Calculated properties

C15 YPt2(100)/hexagonal Hf5Al3N(10-10) stack by r²SCAN+rVV10 → work of separation W_sep 3.59 J m-2, shortest interfacial contact distance 2.44 Å, work function of YPt2 minus that of Hf5Al3N -0.304 eV
Ti5Si4 (titanium silicide) (space group #62) by r2SCAN meta-GGA → formation energy from the elements -0.81 eV per atom; vs experimental value: Ti5Si4 (P41212): formation enthalpy = -683 kJ/mol (mass spectrometry)
trigonal SrMg2Bi2(10-11)/trigonal CaMg2Bi2(10-11) interface by r²SCAN+rVV10 with HSE06 band edges → Ev(SrMg2Bi2) - Ev(CaMg2Bi2) -0.134 eV, Ec(SrMg2Bi2) - Ec(CaMg2Bi2) -0.140 eV
interface between Pt(001) and Li2O(111) by r²SCAN+rVV10 → interface distance d_int 1.95 Å